Simulation summary

Within BLYP, dimorphite (As4S3) (No. 62) (remark: it relaxed far from the starting structure) is found to have an a-axis length of 14.813 Å, a b of 13.334 Å and a c-axis lattice parameter of 16.783 Å. When it is measured, a = 9.12, b = 7.99, c = 10.1 Å (diffraction, on the paper's own axes).

Within DFT (LDA), olivine-type LiNiPO4 is found to have an a-axis length of 9.792 Å, a b of 5.726 Å and a c-axis lattice parameter of 4.602 Å. In experiments on it, a = 10.03, b = 5.847, c = 4.677 Å (olivine, orthorhombic, single crystal, 300 K, Pnma setting, neutron diffraction, on the paper's own axes).

zabuyelite (Li2CO3) was studied in BLYP, where its a-axis length equals 8.385 Å, its b equals 5.021 Å, its c-axis lattice parameter equals 6.431 Å and its ∠(a, c) equals 114.16 °. Measurements on it find a = 8.361, b = 4.977, c = 6.196 Å (298 K, neutron powder diffraction, on the paper's own axes).

Within revPBE, Ba2ZnV2O8 (barium zinc vanadium oxide) (No. 14) is found to have an a-axis length of 8.316 Å, a b of 16.622 Å, a c-axis lattice parameter of 6.204 Å and a ∠(a, c) of 90.08 °.